Task: estimate the HSE06@PBE result for MgZnSn$_2$O$_6$ (R3) (at 6 GPa).
Answer: theoretical E$_{gap}$ 4.03 eV

Q: What does r2SCAN give for Ge3Si3N8 (P31c) (+3% biaxial strain in the (0001) plane)?
A: The theoretical direct gap E$_g$,dir is 3.417 eV.

Task: estimate the r2SCAN result for a 2D form of Sn$_2$NBr.
Answer: average in-plane Young's modulus Y$_{2D}$ 58.31 N/m

Task: estimate the r2SCAN+rVV10 result for CaCu5-type LaNi$_5$ (remark: doubtful: it includes the strain energy of another functional's geometry).
Answer: formation energy -0.24 eV per atom
Experimentally, LaNi5 (P6/mmm) has a formation enthalpy of -161.4 kJ/mol, or -0.2788 eV/atom (298 K, Al solution calorimetry).

Task: estimate the PBE result for Pb2HfSnO6 (I4mm) (remark: doubtful: it includes the strain energy of another functional's geometry).
Answer: formation energy -1.98 eV per atom

Q: What does PBEsol give for KO4Br (I41/a)?
A: The electron effective mass is 0.84 m_e.

Q: What does PBE give for Ba$_2$ZrHfO$_6$ (P4/mmm)?
A: The formation energy is -3.29 eV per atom.

Task: estimate the PBEsol result for PbSe$_2$O$_5$ (P2$_1$/c) (-1% [010] uniaxial strain).
Answer: average volume per atom 15.3 Å³ per atom
When unstrained PbSe2O5 (P21/c) is measured, the volume is 15.58 Å³/atom (295 K, diffraction).

Q: What does PBE+D3(BJ) give for wurtzite-derived ZnSiN$_2$ (+3% [010] uniaxial strain, lateral dimensions fixed)?
A: The theoretical direct gap E$_g$,dir is 3.676 eV.

Q: What does PBE+D3 give for In$_3$GaAl$_2$N$_6$ (Cm) ((100) in-plane biaxial strain of +2%)?
A: The hole effective mass (harmonic mean over directions) is 0.330 m_e.

Q: What does PBE give for Dy$_2$O$_2$Te (I4/mmm) (under biaxial strain of +1.5% in the (001) plane, other dimensions fixed)?
A: The average nearest-neighbor distance ⟨d$_{NN}$⟩ is 2.523 Å, the shortest bond length from O to its first coordination sphere is 2.271 Å and the first-shell O bond distance (max.) is 2.271 Å.

Task: estimate the PBEsol result for NaBrF (I4/mmm).
Answer: hole effective mass (harmonic mean over directions) 1.144 m_e

Task: estimate the AM05 result for ScBi$_2$AlO$_6$ (R3) (remark: doubtful: it includes the strain energy of another functional's geometry).
Answer: formation energy -2.25 eV per atom

Q: What does PBE give for TaCo3 (R-3m)?
A: The N(E) within ~0.4 eV of E$_F$ is 1.121 states/eV per atom.

Task: estimate the PBE result for MgZn$_2$O$_3$ (Cmc2$_1$) (+1.6% [010] uniaxial strain).
Answer: strain energy 1.151 meV atom⁻¹ and uniaxial stress (tension positive) 1.949 GPa

Q: What does GFN1-xTB (tight binding) give for WS$_2$ (P6$_3$/mmc) (under biaxial strain of +2.4% in the (0001) plane, other dimensions fixed)?
A: The strain energy is 14.28 meV atom⁻¹ and the avg. in-plane stress (+ = tension) is 5.319 GPa.

Task: estimate the PET-OMat-S (machine-learned potential) result for Mg$_3$AsBi (Cmme) (at 4 GPa) (remark: doubtful: it relaxed to a cell whose proportions differ from the given one's by over 8%).
Answer: average volume per atom 25.0 Å³ per atom

Q: What does PET-MAD-S 1.6 (machine-learned potential) give for thortveitite (Sc$_2$Si$_2$O$_7$)?
A: The average volume per atom is 11.5 Å³ per atom.
When Sc2Si2O7 (C2/m) is measured, the volume is 11.47 Å³/atom (diffraction).

Task: estimate the PBEsol result for LiMo2O4 (Fd-3m).
Answer: average volume per atom 10.2 Å³ per atom

Task: estimate the PBEsol result for alpha-cristobalite GeO$_2$ (remark: without LO-TO splitting).
Answer: maximum zone-center phonon frequency (no LO-TO splitting) 908 1/cm
When GeO2 (rutile-type, P42/mnm) is measured, the highest zone-centre phonon is 873 cm⁻¹ (300 K, micro-Raman spectroscopy).

Task: estimate the HSE06 result for a 2D form of ScCl$_3$.
Answer: electron affinity (EA) 3.56 eV

Q: What does HSE03 give for CaSO$_4$ (Pmn2$_1$)?
A: The theoretical E$_{gap}$ is 7.59 eV.

Q: What does LDA give for rock-salt ScAs (Fm-3m) (+2% biaxial strain in the (001) plane, other dimensions held)?
A: The N(E) within ~0.2 eV of E$_F$ is 0.139 states/eV per atom, the strain energy is 11.58 meV atom⁻¹ and the avg. in-plane stress (+ = tension) is 4.688 GPa.

Task: estimate the PET-OMat-S (machine-learned potential) result for Pt$_2$Cu$_2$InAl (P$\bar{6}$m2) (remark: without LO-TO splitting).
Answer: maximum zone-center phonon frequency (no LO-TO splitting) 271 1/cm

Task: estimate the MEAM (force field) result for L10 NiFe (P4/mmm) (-2.4% biaxial strain in the (001) plane).
Answer: strain energy 15.52 meV atom⁻¹ and avg. in-plane stress (+ = tension) -9.312 GPa

Task: estimate the PBEsol result for Pd6GeSi2 (P-62m) (+1% biaxial strain in the (0001) plane).
Answer: N(E) within ~0.2 eV of E$_F$ 0.204 states/eV per atom and avg. in-plane stress (+ = tension) 1.208 GPa

Q: What does HSE06@PBE give for InAlPAs (P3m1) (+4.5% [11$\bar{2}$0] uniaxial strain, lateral dimensions fixed)?
A: The theoretical direct gap E$_g$,dir is 0.994 eV.

Task: estimate the PW91 result for ordered Ge$_{0.5}$Si$_{0.5}$O$_2$ (Cmmm) (-1% [100] uniaxial strain).
Answer: theoretical E$_{gap}$ 3.11 eV

Task: estimate the PBE result for W$_2$TeO$_9$ (Cmmm) (at 2.5 GPa) (remark: doubtful).
Answer: electron effective mass 0.26 m_e

Q: What does PET-OMat-S+D3(BJ) (machine-learned potential) give for Ga3AlAs4 (Pm) (+4.5% shear strain between [001] and [100])?
A: The strain energy is 4.791 meV atom⁻¹ and the shear stress τ is 1.489 GPa.

Q: What does r2SCAN give for LiAuTa2O6 (R3)?
A: The electron effective mass is 1.07 m_e.

Task: estimate the PET-OMat-S (machine-learned potential) result for SiGe (P63/mmc) (at 2 GPa).
Answer: enthalpy difference with respect to wurtzite 313.8 meV atom⁻¹